Computed values

Within PBEsol+SOC, GaInFe4N2 (space group P-6m2) is found to have a net magnetization of 0.40 μB/atom. Within PBEsol, FeCe2Ge4 (space group Amm2) (+2% [100] uniaxial strain, lateral dimensions fixed) is found to have a net magnetization of 0.13 μB/atom. Co4Ru (space group I4/m) was studied in r2SCAN, where its net magnetization equals 1.69 μB/atom. Within SCAN+rVV10, Fe7ZrHf (space group Cm) is found to have a net magnetization of 1.68 μB/atom. orthorhombic CuGeO3 (space group Pmma) was studied in r2SCAN+D3(BJ), where its net magnetization equals 0.20 μB/atom. OsBaF6 (space group R-3m) (under 5 GPa pressure) was studied in r2SCAN, where its net magnetization equals 0.25 μB/atom. Within PBEsol, AlNiCo2 (space group Fm-3m) (uniaxially strained by +0.8% along [111]) is found to have a net magnetization of 0.59 μB/atom. IrNdP (space group I41md) was studied in HSE06, where its net magnetization equals 1.05 μB/atom. GdPd2Ga3 (space group P6/mmm) was studied in rVV10+U, where its net magnetization equals 1.20 μB/atom. IrCo4Ti (space group F-43m) was studied in rev-vdW-DF2, where its net magnetization equals 0.97 μB/atom. CrSb2 (space group Pnn2) (-1% uniaxial strain along [100]) was studied in PBEsol, where its net magnetization equals 0.00 μB/atom. In experiments on unstrained CrSb2 (I4/mcm), the saturation moment per atom is 0.4 μB (saturation moment). Al2CoTeO8 (space group Cmmm) was studied in HSEsol, where its net magnetization equals 0.08 μB/atom.